Simulation summary

YRbO₂ (space group R3̄m) by r²SCAN+rVV10 => ΔH_f -3.0 eV/atom
SnS₂ (space group P4₂/nmc) by r²SCAN+rVV10 => ΔH_f -0.4 eV/atom; vs lab value: SnS2 (P-3m1): formation enthalpy = -153.55 kJ/mol (298 K)
Y₂CaTe₄ (space group Fd3̄m) by r²SCAN => ΔH_f -1.7 eV/atom
Th2O2NF (space group R3m) by HSE => ΔH_f -3.5 eV/atom
GaBe₄AsTe₄ (space group R3m) by r²SCAN+rVV10 => ΔH_f -0.4 eV/atom
YMgH5 (space group P4/mmm) by r²SCAN => ΔH_f -0.5 eV/atom
VNbF₆ (space group P1̄) by r²SCAN => ΔH_f -3.2 eV/atom
PdSr₂BaO₅ (space group Immm) by r²SCAN => ΔH_f -2.2 eV/atom
AlSr₂H₄I₃ (space group Pc) by r²SCAN+rVV10 => ΔH_f -1.0 eV/atom
Be₂HgF₆ (space group C2/c) by r²SCAN+rVV10 => ΔH_f -2.9 eV/atom
MnP-type RhGe by r²SCAN => ΔH_f -0.6 eV/atom; vs lab value: formation enthalpy = -110 kJ/mol, or -0.59 eV per atom (by direct synthesis calorimetry)
BaCuBi (space group P63/mmc) by r²SCAN+rVV10 => ΔH_f -0.7 eV/atom
LiRaPt2Al2 (space group Cmmm) by r²SCAN+rVV10 => ΔH_f -0.7 eV/atom